Computed values

With PET-OMAD-S (machine-learned potential), we obtain for VP4 (C2/c) an average volume per atom of 15.3 Å³ per atom.
With DFT-r2SCAN, we obtain for Ba2Ag2CoO2Se2 (I4/mmm) (remark: doubtful: it relaxed to a cell whose proportions differ from the given one's by over 8%) an average volume per atom of 19.9 Å³ per atom. In the lab, it shows a volume of 19.85 Å³/atom (298 K, diffraction).
With DFT-HSE06, we obtain for MgCd5Y3Ag3 (Imm2) an average volume per atom of 22.0 Å³ per atom.
With PET-OMat-S (machine-learned potential), we obtain for Pd4CdGa (P1) an average volume per atom of 16.1 Å³ per atom.
Calculations on ZrPt7Si2 (I4/mmm) with MACE-MPA-0 (machine-learned potential) yield an average volume per atom of 16.0 Å³ per atom.
Calculations on Pb2GeTe3 (C2/m) with DFT-PBEsol yield an average volume per atom of 30.8 Å³ per atom.
Calculations on TiMo2Si3Ge3 (C2) with PET-OMat-S (machine-learned potential) yield an average volume per atom of 14.6 Å³ per atom.
With DFT-HSE06, we obtain for PbCaTe2 (P4/mmm) an average volume per atom of 33.7 Å³ per atom.
With vdW-DF-cx, we obtain for CuSbSF2 (Cmcm) (remark: doubtful: it relaxed to a cell whose proportions differ from the given one's by over 8%) an average volume per atom of 16.6 Å³ per atom.
With PET-OMAD-S (machine-learned potential), we obtain for InGaPSb (Pmm2) an average volume per atom of 26.7 Å³ per atom.
Calculations on ordered Sr0.5Ca0.5B2C2 (I422) with DFT-r2SCAN yield an average volume per atom of 11.3 Å³ per atom.
With DFT-r2SCAN, we obtain for MgAu2Ga (P63/mmc) an average volume per atom of 18.1 Å³ per atom. Measurements on MgAu2Ga (P63/mmc) find a volume of 17.91 Å³/atom (297 K, diffraction).
With DFT-HSE06, we obtain for Mg3Au2In4 (C2/m) an average volume per atom of 22.7 Å³ per atom.
Calculations on ordered InTe0.5S0.5 (R3m) with rVV10 yield an average volume per atom of 32.3 Å³ per atom.
Calculations on RhAg2Au6 (Immm) with DFT-r2SCAN yield an average volume per atom of 17.0 Å³ per atom.
With PET-OMat-S+D3(BJ) (machine-learned potential), we obtain for MgHgZn2Se4 (I-42m) an average volume per atom of 25.0 Å³ per atom.
With DFT-PBEsol, we obtain for ZrTi3MoC4 (Cm) an average volume per atom of 11.6 Å³ per atom.
With r²SCAN+D3(BJ), we obtain for ordered Ti2Ta0.5Nb0.5P (Amm2) an average volume per atom of 15.2 Å³ per atom.
Calculations on IrCuZnGa (I-4m2) with MACE-MPA-0 (machine-learned potential) yield an average volume per atom of 13.7 Å³ per atom.
With DFT-r2SCAN, we obtain for Ta4Ga2N (Pbam) an average volume per atom of 15.4 Å³ per atom.
With DFT-r2SCAN, we obtain for Ta8Co (I4/mmm) an average volume per atom of 17.1 Å³ per atom.
Calculations on MgTi4Rh5 (P4/mmm) with DFT-PBEsol yield an average volume per atom of 14.5 Å³ per atom.
With DFT-PBEsol, we obtain for TlHfS2F (P21/m) an average volume per atom of 23.0 Å³ per atom.
Calculations on HfTiNiSi2 (I-4m2) with PET-OMat-S+D3(BJ) (machine-learned potential) yield an average volume per atom of 14.8 Å³ per atom.
Calculations on RbAu2PSe4 (I222) with PET-MAD-S 1.6 (machine-learned potential) yield an average volume per atom of 29.3 Å³ per atom.
Calculations on CaY2Te3 (P-3m1) with DFT-r2SCAN yield an average volume per atom of 30.2 Å³ per atom.
Calculations on Cr8B3C (C2) with PET-OMat-S (machine-learned potential) yield an average volume per atom of 9.3 Å³ per atom.
With DFT-r2SCAN, we obtain for BiSb3SeTe5 (Imm2) an average volume per atom of 31.7 Å³ per atom.
Calculations on SrY2O4 (Fd-3m) with BLYP yield an average volume per atom of 17.5 Å³ per atom. As measured, SrY2O4 (Pnma) has a volume of 14.58 Å³/atom (diffraction).
With rev-vdW-DF2, we obtain for W2SnS4Se2 (P1) an average volume per atom of 20.6 Å³ per atom.
With DFT-HSE06, we obtain for Ca2Pt2In (C2/c) an average volume per atom of 22.9 Å³ per atom.
With optPBE-vdW, we obtain for CaNbO3 (R-3m) an average volume per atom of 13.0 Å³ per atom.